Simulation summary

Rh₂InTe (P2₁/c, no. 14) / r²SCAN / E_form -0.41 eV atom⁻¹
ordered AgIn₀.₅Al₀.₅Se₀.₅S₁.₅ (P1, no. 1) / r²SCAN / E_form -0.72 eV atom⁻¹
TaNi₂TeSe (Pnma, no. 62) / r²SCAN+rVV10 / E_form -0.50 eV atom⁻¹
NiAu8Sc7S16 (C2/m) / r²SCANh / E_form -1.28 eV atom⁻¹
Ca₅Sn₂As₆ (Pbam, no. 55) / r²SCAN / E_form -1.04 eV atom⁻¹
HoFe₄Al₈ (I4/mmm, no. 139) / r²SCAN / E_form -0.38 eV atom⁻¹
PbGd₂O₂ (I4/mmm, no. 139) / r²SCAN / E_form -2.72 eV atom⁻¹
ZnSiSb2 (I-42d) / HSE06+D3 / E_form 0.03 eV atom⁻¹
ordered Cd₀.₂Zn₀.₈S (P6₃mc, no. 186) / r²SCAN / E_form -0.93 eV atom⁻¹
AgMgGaTe₃ (I4̄2d, no. 122) / r²SCAN+rVV10 / E_form -0.53 eV atom⁻¹
Sr₂OsH₆ (Fm3̄m, no. 225) / r²SCAN / E_form -0.69 eV atom⁻¹
CoGaGe₂ (Cmcm, no. 63) / r²SCAN / E_form 0.07 eV atom⁻¹
ordered Hg₀.₈Cd₀.₂Se (I4̄, no. 82) / r²SCAN / E_form -0.35 eV atom⁻¹
MgZr₄N₅ (I4/m, no. 87) / DFT-LDA / E_form -1.99 eV atom⁻¹
HfTaGe (Pnma, no. 62) / r²SCAN / E_form -0.64 eV atom⁻¹
ScPd₇Si₂ (I4/mmm, no. 139) / r²SCAN / E_form -0.77 eV atom⁻¹
antiperovskite Ce₃AlN (Pm3̄m, no. 221) / r²SCAN / E_form -0.88 eV atom⁻¹
Na₂Pd₃P₃ (Immm, no. 71) / r²SCAN / E_form -0.55 eV atom⁻¹
Pd₈Au₂Tl (C2/m, no. 12) / r²SCAN / E_form -0.14 eV atom⁻¹
alpha-NaFeO2-type SrHfN2 (R-3m) / r²SCAN / E_form -1.61 eV atom⁻¹
Zr63Zn (Im-3m) / r²SCAN / E_form 0.10 eV atom⁻¹
KZr₅Te₁₀ (P1̄, no. 2) / r²SCAN+rVV10 / E_form -1.07 eV atom⁻¹
Li₄Pr₃Sn₄ (Immm, no. 71) / r²SCAN / E_form -0.75 eV atom⁻¹
FeUO₄ (Pca2₁, no. 29) / r²SCAN+U / E_form -2.62 eV atom⁻¹; vs experiment: FeUO4 (Pbcn): formation enthalpy = -1600 kJ/mol, or -2.763 eV/atom (powder, oxide melt solution calorimetry)
Cs₂LiVO₄ (Cmc2₁, no. 36) / r²SCAN / E_form -2.45 eV atom⁻¹
Sr₁₆Mn₇RhMo₈O₄₈ (P1, no. 1) / r²SCAN+U / E_form -2.61 eV atom⁻¹
In₁₅IrSe₁₆S₈ (Cm, no. 8) / r²SCAN+rVV10 / E_form -0.55 eV atom⁻¹
eulytite-type Bi₄Ge₃O₁₂ / r²SCAN+rVV10 / E_form -1.65 eV atom⁻¹
A15 Nb₃Si / DFT-LDA / E_form -0.41 eV atom⁻¹
YNi3P2 (C2/m) / r²SCAN / E_form -0.98 eV atom⁻¹
Ti₂Ni₃Ir₃ (Pmmm, no. 47) / r²SCAN / E_form -0.62 eV atom⁻¹
MgNb₃O₈ (Cm, no. 8) / r²SCAN / E_form -2.89 eV atom⁻¹